{"compound": "K4PtH6", "space_group": "R-3m", "method": "DFT-r2SCAN", "volume [Å³/atom]": 26}
{"compound": "CaTa2O6", "space_group": "P-31m", "method": "DFT-r2SCAN", "energy above competing phases [meV/atom]": 46}
{"compound": "PdAu2", "space_group": "I4_1/amd", "method": "DFT-r2SCAN", "magnetic moment [μB/atom]": 0.0}
{"compound": "cesium tin tribromide (CsSnBr3)", "space_group": "Cmcm", "method": "DFT-HSE06", "calculated least direct gap [eV]": 2.67}
{"compound": "LuZr3Ni2", "space_group": "Cmmm", "method": "DFT-r2SCAN", "largest atomic moment [μB]": 0.11, "magnetisation [T]": 0.05, "size of the spin polarisation at Fermi level [%]": 5}
{"compound": "Zn2Ga7P9", "space_group": "Imm2", "method": "DFT-PBEsol", "mean linear thermal expansion at 300 K in the full quasi-harmonic approximation by PBEsol [10⁻⁶/K]": 6.1, "share of the other modes' expansion at 300 K that stiffening modes cancel, by PBEsol [%]": 14}
{"compound": "InTaSe2", "space_group": "P-6m2", "method": "r2SCAN+rVV10", "magnetic moment [μB/atom]": 0.0}
{"compound": "Na2SO4", "space_group": "Cmcm", "method": "DFT-r2SCAN", "calculated band gap [eV]": 6.0}
{"compound": "Cu3Zr5Te12", "space_group": "P2/m", "method": "DFT-r2SCAN", "volume [Å³/atom]": 30}
{"compound": "K3Cu3P2", "space_group": "Cmcm", "system": "gap: own, wavelength: 589, thickness: 500", "method": "r2SCAN+rVV10 (with r2SCAN's spin-orbit coupling added)", "calculated excess of the least direct gap over the band gap with spin-orbit coupling [eV]": 0.10}
{"compound": "K2BaSnTe4", "space_group": "I-42m", "method": "DFT-r2SCAN", "density [g/cm³]": 4.59, "energy above competing phases [meV/atom]": 5, "cohesive energy [eV/atom]": 3.17, "experimental value": "K2BaSnTe4 (cubic): density = 4.745 g/cm³ (single crystal, calculated from X-ray cell)"}
{"compound": "stishovite (silicon dioxide)", "space_group": "P4_2/mnm", "method": "DFT-HSE06", "calculated band gap [eV]": 7.8, "experimental value": "optical gap = 8.75 eV (single crystal, 290 K, optical absorption threshold)"}
{"compound": "columbite iridium dioxide", "method": "DFT-r2SCAN", "density [g/cm³]": 11.82, "energy above competing phases [meV/atom]": 92, "cohesive energy [eV/atom]": 5.13, "states at Fermi level [per eV per atom]": 0.67, "experimental value": "IrO2 (P42/mnm): density = 11.7 g/cm³; IrO2 (tetragonal, P42/mnm): cohesive energy = 4.6736 eV per atom (0 K)"}
{"compound": "HgZn3", "space_group": "P63/mmc", "method": "DFT-r2SCAN", "formation energy [eV/atom]": 0.1}
{"compound": "Ta2WFe", "space_group": "Fm-3m", "method": "DFT-r2SCAN", "remark": "the magnetic order is undecided", "magnetic moment [μB/atom]": 0.0}
{"compound": "rock-salt silver monoxide", "method": "DFT-r2SCAN", "volume [Å³/atom]": 12, "experimental value": "AgO (C2/c): volume = 13.31 Å³/atom (diffraction)"}